{"formula": "scandium gallium oxide (ScGaO₃)", "sg": "R3c, #161", "case": "substitutional zinc impurity at the scandium site, 1 out of 8", "xc": "GGA-PBEsol", "lattice parameter a [angstrom]": 5.164, "unit-cell parameter c [angstrom]": 13.72, "⟨d⟩ from the doped site to its 6 NNs [angstrom]": 2.097, "ΔV_atom/V_atom [%]": -0.538}
{"formula": "Ir (iridium)", "case": "neutral carbon in an interstitial position, relative to the pure elements, supercell of 27 atoms", "xc": "PW91", "remark": "doubtful: it includes the strain energy of another functional's geometry", "energy of formation [eV]": 3.5}
{"formula": "sinoite (disilicon dinitride oxide)", "case": "(010) surface plane, 8.3 Å thick film", "xc": "GGA-PBEsol", "nearest-neighbor distance averaged over all atoms [angstrom]": 1.649, "slab thickness between the outermost nuclei [angstrom]": 6.964, "shortest interatomic distance [angstrom]": 1.610}
{"formula": "InGa2Al2Sb4As", "sg": "Cm", "xc": "HSE06@PBE", "computed energy gap [eV]": 0.6}
{"formula": "(110)-oriented Heusler SnFe₂Ti surface", "sg": "Fm3̄m, #225", "case": "6.3 Å thick film", "xc": "GGA-PBEsol", "remark": "doubtful", "nearest-neighbor distance averaged over all atoms [angstrom]": 2.484, "slab thickness between the outermost nuclei [angstrom]": 4.734, "shortest interatomic distance [angstrom]": 2.421}
{"formula": "(0001)-oriented intermetallic ReFe₃ surface", "sg": "P6₃/mmc, #194", "case": "6.1 Å thick film", "xc": "PET-OMat-S (machine-learned potential)", "surface formation energy [J m-2]": 2.8}
{"formula": "pyrite-type nickel disulfide", "case": "substitutional tin impurity at the nickel site, 1 out of 8", "xc": "PET-OMat-S (machine-learned potential)", "ΔE_sub [eV]": 1.2}
{"formula": "ZnTiO₃ (zinc metatitanate)", "sg": "Pna2₁, #33", "case": "substitutional aluminum impurity at the titanium site, 1 out of 8", "xc": "GGA-PBE", "net spin magnetisation per cell [μ_B]": 0.914, "maximum local spin moment [μ_B]": 0.142}
{"formula": "alpha-lithium metaborate", "case": "neutral vacancy on the boron sublattice, 32 atoms/cell", "xc": "GGA-PBE", "computed largest gap near E_F [eV]": 4.349, "computed HOMO-LUMO energy gap ΔE_HL [eV]": 0.101, "experimental value": "undoped LiBO2 (P21/c): optical gap = 7.56 eV (vacuum-UV transmission cutoff)"}
{"formula": "Ag3In", "case": "(10-10) film, about 8 Å thick", "xc": "r2SCAN meta-GGA", "remark": "doubtful", "density of states within about 0.2 eV of the Fermi energy [states/eV per atom]": 0.306}
{"formula": "(110)-oriented intermetallic Ti₂AgZn surface", "sg": "P4/mmm, #123", "case": "4.0 Å thick film", "xc": "GGA-PBEsol", "magnetization M [μB/atom]": 0.5}
{"formula": "(001)-oriented rocksalt rubidium fluoride surface", "case": "5.7 Å thick film", "xc": "HSE06 hybrid DFT", "electron affinity χ [eV]": 0.6}